First-principles data

Compound  Space group  System  experimental value  Theory  Remark  Result
CuGaO2  P3m1  -  -  HSEsol  -  largest atomic spin magnetic moment 0.130 Bohr magnetons
rhombohedral potassium niobate  #160  -  -  RPBE  -  average electron effective mass 0.93 m_0
TiO₂ (titanium dioxide)  #137  on the lattice of HfO2  unstrained TiO2 (rutile, P42/mnm): highest zone-centre phonon = 826 cm⁻¹ (Raman)  DFT (PBE)  without LO-TO splitting  maximum zone-center phonon frequency (no LO-TO splitting) 558 cm^-1
Ga3P2As  Imm2  -  -  DFT (PBEsol)  -  frequency of the lowest Γ-point optical mode (negative values denote imaginary frequencies) 84.61 cm^-1
Cd₅Hg₂SeTe₆  #44  -  -  PET-OMAD-S+D3(BJ) (machine-learned potential)  -  average volume per atom 32.2 A^3/atom
La2CoMnO6  P21/c  -  -  PBE+U  -  average volume per atom 12.2 A^3/atom
wurtzite gallium arsenide  #186  -  GaAs (F-43m): Poisson's ratio = 0.24, longitudinal speed of sound = 5.24 km/s, transverse speed of sound = 3.35 km/s (single crystal, 300 K, piezoelectrically active shear mode), Debye temperature = 356 K (210 K, calorimetric); GaAs (cubic, F-43m): Knoop hardness = 750 kgf/mm², or 7.35 GPa (298 K)  Tersoff (force field)  -  elastic tensor component C44 38.27 GPa; Poisson's ratio (Hill) 0.274; Vickers hardness (empirical model) 5.920 GPa; polycrystalline longitudinal sound velocity 4.863 km/s; isotropic aggregate VS 2.715 km/s; Debye temperature ΘD from the average sound velocity 318.4 K
InCrO₃  #161  -  -  r²SCAN+rVV10  doubtful: it includes the strain energy of another functional's geometry  formation energy from the elements -2.16 eV/atom
LiLaSnP₂  #47  -  -  DFT (PBE)  -  formation energy from the elements -0.75 eV/atom
Ca₂AgGe  #123  -  -  vdW-DF-cx  doubtful: the average over energy may be far from the value at the Fermi level itself, and can even change the other way  DOS near EF (about ±0.4 eV) 0.390 states/eV per atom
ZrGe₂N₄  #160  +1.5% uniaxial strain along [0001]  -  DFT (PBEsol)  -  a-axis length 6.007 Å; cell length c 15.31 Å; crystallographic density Dx 6.093 g/cm³; mean nearest-neighbour (NN) spacing 1.981 Å; minimum first-shell distance around Ge 1.878 Å; maximum distance from Ge to its first-shell neighbors 2.106 Å
Tl₃NbSe₄  #217  -  -  DFT (PBE)  -  calculated VBM–CBM gap 2.11 eV